DFT results

pyrochlore Y2Mn2O7, ε_[001] = -2.25%, uniaxial by r2SCAN => magnetization M 0.55 μB/atom [lab value: unstrained Y2Mn2O7 (Fd-3m): saturation moment per atom = 0.4818 μB (powder, 5 K, magnetization versus field)]
ZnMnTe2 (Pmmm, No. 47), +0.75% equibiaxial strain in (010) by PBEsol => magnetization M 0.00 μB/atom